DFT results

[GW (G0W0 from r2SCAN)] GaInMgO4 in R3m: calculated band gap = 3.91 eV
[r²SCAN] BaLiP in P-6m2: calculated band gap = 1.07 eV
[r²SCAN] KMg4Sb3 in P4/mmm: calculated smallest direct gap = 1.450 eV
[HISS] β-Al2TiO5 in Cmcm, +1% uniaxial strain along [001]: calculated smallest direct gap = 5.823 eV
[MS-B86bl] GeSi3TiW in P4/mmm: density of states within about 0.4 eV of the Fermi level = 0.328 states/eV per atom
[r²SCAN] KLu2FeO6 in R-3: lowest optical phonon at the zone centre (negative if imaginary) = 74.65 cm⁻¹
[GGA-PBEsol] La3RuSb in Pm-3m: formation energy = -0.52 eV per atom
[HISS] LaLiSTe in P3m1: calculated band gap = 3.15 eV
[HISS+SOC] ClI5P3Rh3 in P31m: calculated band gap = 0.40 eV
[PET-MAD-S 1.6 (machine-learned potential)] CaF6Ti in Fm-3m: formation energy = -3.93 eV per atom
[HSE06+D3(BJ)] vulcanite CuTe in Pmmn: calculated band gap = 0.00 eV
[TASK] GeSi6C7 in R3m: hole mass (harmonic mean over directions) = 0.570 m_e
[rVV10] Br2O2Pb2Zn in C2/m: hole mass (harmonic mean over directions) = 0.962 m_e, shear modulus (Hill average) = 18.81 GPa, Young's modulus (Hill average) = 49.29 GPa, Poisson's ratio (Hill average) = 0.310
[AM05+U] NbO7Sc2Si in Cm, lattice fixed to that of Sc2NbVO7 (remark: doubtful: a missing or small moment may come from starting with too little spin, or none): density of states within about 0.4 eV of the Fermi level = 0.421 states/eV per atom
[PET-OMat-S+D3(BJ) (machine-learned potential)] RbK5P2 in P3m1, +0.75% biaxial strain in the (0001) plane: lowest optical phonon at the zone centre (negative if imaginary) = 51.82 cm⁻¹
[HSE] Al2HfMgO6 in R3: electron effective mass = 0.65 electron masses
[BEEF-vdW] Au5Pt in C2/m: density of states within about 0.2 eV of the Fermi level = 0.346 states/eV per atom
[PET-OMAD-S (machine-learned potential)] Pt2RuZn3Zr3 in P-62m: bulk modulus = 152 GPa
[HISS] Sn2GeC5 in P3m1 (remark: doubtful): calculated smallest direct gap = 0.431 eV
[HSE] CHfSiZr in Pmn2_1 (remark: doubtful: it includes the strain energy of another functional's geometry): formation energy = -0.51 eV per atom
[TM] Cd6MgSe3Te4 in R3m (remark: doubtful: it includes the strain energy of another functional's geometry): formation energy = -0.48 eV per atom
[MACE-MPA-0 (machine-learned potential)] AlLa in P6_3/mmc: volume = 26.0 Å³ per atom
[GGA-PBEsol] AsIn4NSb2 in Pmm2: formation energy = 0.09 eV per atom
[GGA-PBEsol] CSi7 in Pmm2, uniaxial strain ε = +1.2% along [010] (remark: without LO-TO splitting): highest zone-center phonon = 689 cm⁻¹
[LDA] fluorite-type CoSi2: volume = 12.2 Å³ per atom; vs lab value: volume 12.87 Å³/atom (diffraction)
[MACE-MPA-0 (machine-learned potential)] Mg2CdZnSe4 in Cm: bulk modulus = 46 GPa
[SCAN] rutile SnO2 in P42/mnm: calculated smallest direct gap = 1.625 eV; vs lab value: band gap 3.7 eV (rutile, 0 K)
[HSE] NiTi2W in P4/mmm: formation energy = -0.15 eV per atom
[MACE-MPA-0 (machine-learned potential)] Ag3Co4Si4 in I-43m: lowest optical phonon at the zone centre (negative if imaginary) = -44.82 cm⁻¹
[r2SCAN+rVV10] Ni2RuW in I4/mmm: formation energy = 0.01 eV per atom
[LDA] B2BaO5Sr in P1 (remark: doubtful: it includes the strain energy of another functional's geometry): formation energy = -3.09 eV per atom
[GGA-PBEsol] Ca2Ga4S3Se5 in P1: static dielectric constant = 12.7